LiO (C2/m) / PET-OMAD-S (machine-learned potential) / V/N 8.8 A^3/atom; vs lab value: LiO (P63/mmc): volume = 8.47 Å³/atom (diffraction)
In1 Ni4 Sc1 (F-43m) / N12 / density of states within about 0.2 eV of the Fermi energy 0.709 states/eV per atom
Cd2 Hg2 Mg2 S5 Te1 (C2), +1.5% strain applied along the [010] axis / MACE-MPA-0 (machine-learned potential) / lowest Γ-point phonon frequency excluding acoustic modes (imaginary reported as negative) 11.18 cm⁻¹
Li1 Pd2 Sn1 (Fm-3m), using the ZrPd2Sn cell parameters / DFT-HSE06 / calculated band gap 0.00 eV
F6 Hg1 Li1 Na1 (P312) / DFT-r2SCAN / V/N 12.6 A^3/atom
Cd1 Hg4 Se1 Te4 (R3m), (11-20) in-plane biaxial strain of +4.5% / r2SCAN+D3(BJ) / elastic strain energy 27.81 meV atom⁻¹ / ⟨σ∥⟩ (tension positive) 2.921 GPa
vanadium tetraphosphide (VP4) (C2/c) / DFT-r2SCAN / E_form -0.41 eV atom⁻¹
Fe1 Pt1 Si2 (P4/mmm) / DFT-PBEsol / density of states within about 0.2 eV of the Fermi energy 0.384 states/eV per atom / average Fermi velocity 6.174 10⁵ m/s / spin polarization P close to the Fermi level 8.08 % / arithmetic mean of the Voigt and Reuss shear moduli 59.01 GPa / polycrystalline Young's modulus (Hill) 161.8 GPa / stiffness matrix element C11 262.4 GPa
Zr4GaSnN2 (P-6m2) / DFT-PBEsol / E_form -1.28 eV atom⁻¹
Ba1 Cd2 F6 (Immm) / r2SCAN+rVV10 / E_form -3.03 eV atom⁻¹
Al1 Cu1 Hf1 (Immm) / DFT-PBEsol / E_form -0.31 eV atom⁻¹
AgZnPO4 (I-4) / DFT-PBEsol / V/N 14.0 A^3/atom; vs lab value: AgZnPO4 (P21/c): volume = 14.08 Å³/atom (296 K, diffraction)